First-principles data

At the DFT (LDA) level, trigonal AgNi intermetallic [P3m1] shows a net moment of 0.24 μB/atom. At the DFT-PBE level, Pt3NiAl2 [Pmma] shows a net moment of 0.00 μB/atom. According to PBE+U, monoclinic cesium iron oxide Cs6Fe2O5 [C2/m] has a net moment of 0.00 μB/atom. According to revPBE, Mn6GaSn [P-6m2] has a net moment of 1.16 μB/atom. According to PBE+U, Ca5Mn4CO13 [Pm] has a net moment of 0.70 μB/atom. At the LDA (VWN) level, tetragonal CoFe2Ni intermetallic [P4/mmm] shows a net moment of 1.79 μB/atom. According to DFT (LDA), monoclinic cadmium manganese sulfide CdMnS2 [C2/m] has a net moment of 0.00 μB/atom. According to PW91, pyrophanite (MnTiO3) [R-3] has a net moment of 0.00 μB/atom. At the DFT-PBEsol level, MnFeCo3Ni3 [R-3m] (+1.6% biaxial strain in the (0001) plane, other dimensions held) shows a net moment of 1.47 μB/atom. At the hybrid DFT (HSE06) level, tetragonal lithium cobalt phosphate (LiCoPO4) [I-4] shows a net moment of 0.43 μB/atom. Experimentally, LiCoPO4 (olivine, orthorhombic, Pnma) has a saturation moment per atom of 0.5143 μB (along b, pulsed-field magnetization). According to DFT-PBEsol, tetragonal Mn2PtPd5 intermetallic [P4/mmm] (+1.6% (110) biaxial strain, out-of-plane dimension fixed) has a net moment of 1.09 μB/atom. At the DFT-PBE level, trigonal Mn2SSe [P3m1] (remark: not the ground state) shows a net moment of 2.47 μB/atom. At the LAK level, trigonal Fe3Co2Mn intermetallic [P-3m1] shows a net moment of 2.46 μB/atom. According to DFT (r2SCAN), orthorhombic sodium manganese chloride Na2MnCl4 [Pbam] (uniaxially strained by +3% along [001]) has a net moment of 0.71 μB/atom. At the DFT-PBE level, tetragonal neodymium nickel oxide Nd2NiO4 [I4/mmm] (at a pressure of 9 GPa) (remark: not the ground state) shows a net moment of 0.98 μB/atom. According to r2SCAN+rVV10, tetragonal MnFePt3Ni3 intermetallic [P-4m2] (same cell size and shape as MnFeCo3Ni3) has a net moment of 1.20 μB/atom. At the DFT-PBE level, monoclinic hafnium vanadium sulfide HfVS4 [C2/m] (alternating spin-up and spin-down (010) planes) shows a net moment of 0.00 μB/atom. At the PBE+U level, Sr2GeMnO6 [P-3m1] (remark: not the ground state) shows a net moment of 0.30 μB/atom. According to DFT-PBEsol, RhCo [Cmmm] has a net moment of 1.18 μB/atom. At the DFT (r2SCAN) level, trigonal Cu2CoO2F [P-3m1] shows a net moment of 0.67 μB/atom. According to revPBE, cubic iron monosilicide (FeSi) [P213] (same cell size and shape as OsSi) has a net moment of 0.55 μB/atom. Experiment gives unstrained FeSi (phase not stated) a saturation moment per atom of 0.1 μB (5 K, disordered alloy, per Fe atom, magnetisation measurements). According to DFT (r2SCAN), La2NiAlO6 [P4/mmm] (remark: doubtful) has a net moment of 0.05 μB/atom. According to DFT (r2SCAN), monoclinic vanadium tin sulfide VSnS4 [P2/m] (uniaxially strained by -0.8% along [001]) has a net moment of 0.17 μB/atom. According to SCAN, TiAlO3 [R-3] has a net moment of 0.20 μB/atom.